rigid-ion Morse (force field) predicts that GeSi2O6 (C222) (+1.5% [010] uniaxial strain) has a strain energy per atom of 1.117 meV atom⁻¹ and a uniaxial stress (tension positive) of 1.620 GPa.
r²SCAN+D3(BJ) predicts that NaH4N3C3O4 (P-1) (+1% uniaxial strain along [001]) has a calculated minimum direct energy gap of 5.079 eV. In the lab, unstrained NaH4N3C3O4 (P-1) shows an optical gap of 5.06 eV (powder, UV/Vis absorption edge).
DFT-HSE06 predicts that a freestanding sheet of TiTe2 (remark: doubtful: this k-mesh is coarse for a metal) has a WF of 4.80 eV.
DFT-PBEsol predicts that In2GaAs3 (I-4m2) has a K0 of 59 GPa.
WC predicts that TiWN2 (R-3m) (at a pressure of 1.5 GPa) has a N(E) within ~0.2 eV of EF of 0.513 states/eV per atom and an average vF of 6.120 10⁵ m/s.
rev-vdW-DF2 predicts that SnPbSTe (R3m) (at a pressure of 1.5 GPa) has an average volume per atom of 28.2 A^3/atom.
MACE-MPA-0 (machine-learned potential) predicts that BaTaO3 (Pm-3m) has a formation energy of -3.00 eV per atom.
rVV10 predicts that perovskite LaInO3 has a calculated E_gap of 2.63 eV.
GW (G0W0 from PBE) predicts that 1T-HfSe2 (P-3m1) has a calculated E_gap of 1.12 eV. In experiments on it, the band gap is 1.1 eV.
DFT-r2SCAN predicts that TiNbGe2 (Cmmm) has an average volume per atom of 16.4 A^3/atom.
PET-OMat-S (machine-learned potential) gives CsCl-type SiRu (Pm-3m) ((001)-plane biaxial strain: -1.6%) (remark: without LO-TO splitting) a highest Γ-point phonon frequency of 254 cm^-1.
DFT-PBEsol gives Pb3PSb (Pmm2) a formation energy of 0.19 eV per atom.